Calculated properties

[DFT (PBEsol)] Rb4Br3Cl (Im-3m, No. 229): static dielectric constant = 9 [experiment: RbCl0.25Br0.75 (alloy, Fm-3m): static permittivity = 5.08 (single crystal, 298 K)]
[DFT (PBE)] NaCrO2 (C2/m): largest spin moment on one atom = 2.354 μB
[DFT-LDA] Al3B5As8 (Pm, No. 6): density of states within about 0.4 eV of the Fermi level = 0.185 states/eV per atom
[optB86b-vdW] InSbSeTe2, free-standing 2D crystal (remark: doubtful): electron affinity = 4.5 eV
[GW (G₀W₀@LDA)] Ag3SI (Pm-3m): theoretical band gap = 1.3 eV [experiment: optical gap = 1.11 eV (β, 298 K, annealed, photoacoustic spectroscopy)]
[r²SCAN+D3(BJ)] K2CuAs (Cmcm, No. 63), at 1.5 gigapascals: theoretical smallest direct gap = 1.461 eV
[DFT (PBEsol)] GeSSe, free-standing 2D crystal, +3% in-plane biaxial strain: energy relative to the unstrained cell = 18.81 meV/atom, mean in-plane stress, positive in tension = 2.863 N/m
[PBE+U] K2MnFeF6 (P21/m, No. 11): largest spin moment on one atom = 4.660 μB
[DFT (PBEsol)] YGa2AlN4 (P-42m, No. 111): mean electron effective mass = 0.20 electron masses
[DFT (PBEsol)] CdZn5Sb4 (P-42m): density = 6.073 g/cm³, mean distance to the nearest neighbour = 2.706 Å, lattice constant a = 6.394 Å, lattice constant c = 6.196 Å, mean distance from the Sb site to its 6 nearest neighbours = 2.742 Å
[rev-vdW-DF2] Ge2BiSb3Te8 (Pm), +1.5% biaxial strain in the (001) plane: longest distance from Ge to its first shell of neighbours = 2.895 Å, strain normal to the (001) plane = -1.639 %
[DFT (PBE)] MnCl2, sheet: ionization potential = 6.4 eV
[r²SCAN+rVV10] PtCoGeSi (Pmc21, No. 26), under uniaxial strain of -4.5% in the [100] direction: theoretical band gap = 0.0 eV
[DFT (PBEsol)] Mg3ZnSe4 (C2/m) (remark: without LO-TO splitting): highest zone-center phonon frequency = 303 cm⁻¹
[r2SCAN meta-GGA] L10 TiGa (P4/mmm, No. 123), (001) in-plane biaxial strain of -2.4% (remark: without LO-TO splitting): highest zone-center phonon frequency = 274 cm⁻¹
[HSE06@PBE] Na2Sb2TeSe3 (Pm, No. 6), (001) in-plane biaxial strain of -3%: theoretical band gap = 1.3 eV
[GFN1-xTB (tight binding)] SnSi5 (Imm2, No. 44): lowest optical phonon at the zone centre (negative if imaginary) = 73.43 cm⁻¹
[r2SCAN meta-GGA] MnGeVO4 (I212121, No. 24): theoretical gap between filled and empty bands at the mesh's k-points, which can be wider than the band gap (0 if under 0.1 eV) = 0.00 eV
[PET-OMat-S (machine-learned potential)] Ba4HgSnS6 (P-3m1): volume = 30 Å³ per atom
[DFT (PBEsol)] 3R delafossite YCuO2, under uniaxial strain of +0.5% in the [0001] direction: volume = 15 Å³ per atom
[DFT (PBEsol)] magnesium metasilicate (Cm, No. 8): volume = 10 Å³ per atom [experiment: MgSiO3 (Pbca): volume = 10.41 Å³/atom (diffraction)]
[DFT (PBE)] GeSi3 (P-4m2), +2% biaxial strain in the (100) plane: theoretical smallest direct gap = 0.527 eV
[DFT (PBEsol)] V2SeTe (C2/m) (remark: doubtful): lattice constant a = 13.50 Å
[DFT (PBEsol)] AuIn4 (C2/m, No. 12), (100) in-plane biaxial strain of -1%: volume = 24 Å³ per atom
[DFT (PBEsol)] titanium dioxide(B) (C2/m, No. 12), (010)-plane biaxial strain: +2.4%, cell clamped out of plane (remark: doubtful): hole mass (harmonic mean over directions) = 4.227 m_e [experiment: unstrained TiO2 (anatase, I41/amd): hole mass = 0.8 m_e]
[HSE06@PBE] Li2TaNbO6 (R-3, No. 148), at 8 gigapascals (remark: doubtful: the k-points may have missed a band edge, or a crossing of bands): theoretical band gap = 4.9 eV
[DFT (PBE)] stannite copper manganese tin sulfide, under uniaxial strain of +0.75% in the [100] direction (remark: doubtful): mean transverse strain = -0.369 %
[PBE+D3(BJ)] RbKH4N2 (Pm), +1.5% uniaxial strain along [100]: theoretical smallest direct gap = 2.398 eV
[DFT (PBEsol)] SnGeSi4O12 (C2, No. 5), (001)-plane biaxial strain: -2.4%, cell clamped out of plane: mean electron effective mass = 0.71 electron masses
[mBJ] CdZnS2 (P3m1, No. 156), (10-10) in-plane biaxial strain of -2.4%: mean electron effective mass = 0.29 electron masses
[DFT (PBE)] NiPt (P-3m1, No. 164): net magnetic moment = 0.5 μB per atom [experiment: Ni0.5Pt0.5 (alloy, Fm-3m): saturation moment per atom = 0.22 μB (average moment per atom)]
[rVV10] Pb2SnI6 (P-3m1), +1.5% biaxial strain in the (0001) plane: lattice constant a = 4.654 Å, lattice constant c = 20.52 Å, density = 5.584 g/cm³, mean distance to the nearest neighbour = 3.275 Å, shortest distance from Sn to its first shell of neighbours = 3.253 Å, longest distance from Sn to its first shell of neighbours = 3.253 Å